Simulation summary

When orthorhombic ordered GaAs₀.₅P₀.₅ [Cmmm, orthorhombic] is calculated with PET-OMat-S+D3(BJ) (machine-learned potential), the highest zone-centre vibration of the computed cell is 380.1 cm⁻¹ and the energy of mixing from GaAs and GaP in the P42/mnm structure is 3.352 meV/atom.
We ran WC on monoclinic Sn₅CaTe₆ [C2/m, monoclinic] and found that its hole mass (harmonic mean over directions) is 0.108 m_e.
When Na2ScO6Cl [R-3] is calculated with GW (G₀W₀@HSE06), the calculated band gap is 4.36 eV.
When tetragonal PdWHf₂ [P4/mmm, tetragonal] (+4.5% uniaxial strain parallel to [110]) is calculated with hybrid DFT (HSE06), the lowest optical phonon at the zone centre (negative if imaginary) is 76.37 cm⁻¹.
We ran DFT (LDA) on LuTaN2O [Fmm2] and found that its electron effective mass is 0.46 m_e.
We ran DFT (r2SCAN) on orthorhombic ZrHf₂Ca₃O₉ [Cmmm, orthorhombic] and found that its volume is 13.7 Å³/atom.
When trigonal SiSbH [P3m1, trigonal] is calculated with SevenNet-0+D3(BJ) (machine-learned potential), the shear modulus (Hill average) is 9.35 GPa, the Young's modulus (Hill average) is 25.07 GPa, the elastic constant C11 is 55.50 GPa, the elastic constant C12 is 27.22 GPa, the elastic constant C13 is 17.90 GPa and the elastic constant C33 is 25.22 GPa.
We ran MACE-MPA-0+D3(BJ) (machine-learned potential) on Al2Ga2SbAs3 [Pmm2] (-0.75% biaxial strain in the (001) plane) and found that its lowest optical phonon at the zone centre (negative if imaginary) is 57.13 cm⁻¹.
When orthorhombic Ga₂InAs₃ [Imm2, orthorhombic] is calculated with hybrid DFT (HSE06), the calculated band gap is 0.72 eV.
We ran hybrid DFT (HSE06) on monoclinic NbCrSr₂O₆ [C2/m, monoclinic] (+2% uniaxial strain parallel to [010]) (remark: not the ground state) and found that its magnetic moment is 0.30 μB/atom.
When cubic SiF₄ (tetrafluorosilane) [I4̄3m, cubic] (6 GPa) is calculated with rVV10, the volume is 12.0 Å³/atom. Experiment gives SiF4 (I-43m) at ambient pressure a volume of 15.83 Å³/atom (diffraction).
When trigonal PbLi₂Se₂ [P3̄m1, trigonal] is calculated with DFT (PBEsol), the hole mass (harmonic mean over directions) is 0.467 m_e, the shear modulus (Hill average) is 24.20 GPa, the Young's modulus (Hill average) is 61.05 GPa, the elastic constant C11 is 71.22 GPa and the elastic constant C12 is 24.43 GPa.